| Crystal | Symmetry | Method | Result | expt. |
|---|---|---|---|---|
| GaCdPS | R3m | HSE06+D3 | theoretical lowest direct bandgap 2.33 eV; bandgap calculated with spin–orbit coupling (SOC) 2.30 eV; crystal density 4.67 g cm⁻³; formation energy ΔEcp relative to the most competing phases 37 meV/atom | - |
| Hf₂Na₆O₇ | P-1 | hybrid DFT (HSE06) | theoretical lowest direct bandgap 4.56 eV | - |
| NbNa₂RbO₄ | I-42m | hybrid DFT (HSE06) | theoretical lowest direct bandgap 5.86 eV | - |
| CuZn2AlSe4 | I-42m | hybrid DFT (HSE06) | theoretical lowest direct bandgap 2.30 eV; bandgap calculated with spin–orbit coupling (SOC) 2.23 eV | - |
| VGa₃O₇ | R3m | hybrid DFT (HSE06) | theoretical lowest direct bandgap 5.17 eV; crystal density 4.72 g cm⁻³; formation energy ΔEcp relative to the most competing phases 11 meV/atom | - |
| NaMn2O4 | P-1 | r2SCAN+U | theoretical lowest direct bandgap 1.19 eV | - |
| N3S3F3 | R-3 | HSE06+D3 | theoretical lowest direct bandgap 5.65 eV; crystal density 2.33 g cm⁻³; formation energy ΔEcp relative to the most competing phases 413 meV/atom | N3S3F3 (P-421c): density 2.326 g/cm³ |
| AlCdCuTe₃ | Cm | HSE06+D3 | theoretical lowest direct bandgap 1.65 eV; bandgap calculated with spin–orbit coupling (SOC) 1.49 eV; crystal density 5.69 g cm⁻³; formation energy ΔEcp relative to the most competing phases 18 meV/atom | - |
| AuAg₂CsTe₂ | C2/m | hybrid DFT (HSE06) | theoretical lowest direct bandgap 1.09 eV | - |
| AlSO₅H | C2/c | hybrid DFT (HSE06) | theoretical lowest direct bandgap 8.24 eV | - |
| orthorhombic TaBiO₄ | - | hybrid DFT (HSE06) | theoretical lowest direct bandgap 4.47 eV; bandgap calculated with spin–orbit coupling (SOC) 4.16 eV | TaBiO4 (P-1): band gap 2.77 eV (powder, UV-visible diffuse reflectance) |
| Zr₃Pb₂O₈ | C2/m | hybrid DFT (HSE06) | theoretical lowest direct bandgap 4.56 eV | - |
| Ba(N3)Cl | P21/m | hybrid DFT (HSE06) | theoretical lowest direct bandgap 5.59 eV; bandgap calculated with spin–orbit coupling (SOC) 5.40 eV; crystal density 3.62 g cm⁻³; formation energy ΔEcp relative to the most competing phases 59 meV/atom | - |
| LiPH₂S₂ | C2/m | hybrid DFT (HSE06) | theoretical lowest direct bandgap 3.62 eV | - |
| 1:2 ordered perovskite Ta₂MgBa₃O₉ | - | hybrid DFT (HSE06) | theoretical lowest direct bandgap 5.11 eV; crystal density 7.64 g cm⁻³; formation energy ΔEcp relative to the most competing phases -59 meV/atom | density 7.636 g/cm³ (1:2 ordered hexagonal perovskite, theoretical density from lattice parameters) |
| CuGeAsS | Pmn2₁ | hybrid DFT (HSE06) | theoretical lowest direct bandgap 1.04 eV; bandgap calculated with spin–orbit coupling (SOC) 0.85 eV | - |